Computed values

DFT-r2SCAN predicts that wurtzite-stannite Cu2ZnGeS4 (Pmn21) has a bulk elastic modulus of 82 GPa.

DFT-r2SCAN gives a Pa2Mo(001) slab (I4/mmm) a work function of 3.11 eV.

DFT-r2SCAN gives a ZrVTc2(211) slab (Fm-3m) a surface energy σ of 2.73 J/m².

DFT-r2SCAN predicts that A15 niobium-germanium (Pm-3n) has a cell volume per atom of 17.0 Å³/atom. In the lab, Nb3Ge (Pm-3n) shows a volume of 17.25 Å³/atom (diffraction).

DFT-r2SCAN predicts that a (100) slab of LiGdMo2O8 (lithium gadolinium molybdate) (P2/c) has a surface energy σ of 0.28 J/m².

DFT-HSE06 predicts that HfVN2 (P63/mmc) has a calculated direct band gap of 0.96 eV.

a hydrogen-like model (on r2SCAN's band mass) predicts that Sb on Ge's site in Zn2SnGeAs4 (I-4) (remark: a hydrogen-like estimate) has a donor level below the CBM (HSE06) of 0.00 eV and a deepest defect energy level above the VBM or below the CBM, whichever is closer (DFT-HSE06) of 0.00 eV.

the study of a defect (r2SCAN, against HSE06's band edges) gives interstitial F in Dy2O3 (P-3m1) a ΔHf of the defect at EF = E_VBM + Eg/2 in its most favorable growth limit of 0.69 eV and a formation energy of the interstitial with the Fermi level at midgap, referenced to the pure element of -2.97 eV.

DFT-r2SCAN gives a Ba3ZnAl4(0001) slab (P63mc) a surface energy σ of 0.50 J/m².

DFT-HSE06 predicts that TmGaTe2 (R-3m) (remark: 4f levels left out) has a calculated VBM–CBM gap of 0.11 eV.

DFT-r2SCAN predicts that Mn2GaAl (Pmmm) has a magnetic moment of 0.00 μ_B/atom.

a fit to the RPA's screening (on r2SCAN's bands) predicts that Zr3SnO8 (P-1) has a range-separation parameter of 1.44 Å⁻¹.

r2SCAN+rVV10 predicts that a Sc8C5(0001) slab (R-3m) has a surface energy σ of 1.56 J/m².

DFT-r2SCAN gives OsAsSe (P21/c) a formation energy of -0.34 eV per atom.

r2SCAN+rVV10 predicts that Mg2Al2Se4S (P3m1) has a bulk elastic modulus of 41 GPa.

r2SCAN+rVV10 predicts that Zn3In2Te6 (C2) has a formation energy of -0.48 eV per atom.